Computed values

With DFT (PBEsol), we obtain for rocksalt strontium monosulfide in Fm-3m a V/N of 27 Å3/atom. As measured, it has a volume of 27.14 Å³/atom (diffraction).
With DFT (r2SCAN), we obtain for KCdI3 in Pm-3m (at 2 GPa) a V/N of 39 Å3/atom.
With BLYP, we obtain for CsPt2Te3 in R-3m a hole effective mass mh* harmonically averaged over directions of 0.655 m₀.
Calculations on YGaO3 in C2/m with SevenNet-l3i5 (machine-learned potential) yield a softest optical mode frequency at q = 0 (negative if unstable) of 85.49 1/cm.
With PW91, we obtain for cubic zirconium oxide sulfide (+2.25% (001) biaxial strain) a calculated min. direct gap of 2.806 eV.
With hybrid DFT (HSE06), we obtain for NaCuI2 in R-3m a calculated min. direct gap of 3.117 eV.
With PET-OMAD-S (machine-learned potential), we obtain for In2SbBi in R3m a V/N of 36 Å3/atom.
With DFT (PBE), we obtain for Zn5C2Te in P-62m an elastic tensor component C44 of 19.97 GPa, a Hill-averaged Poisson ratio of 0.310, a polycrystalline longitudinal sound velocity of 4.407 km/s, a transverse acoustic velocity vT in polycrystalline form of 2.314 km/s and a Debye temperature from elastic constants of 299.1 K.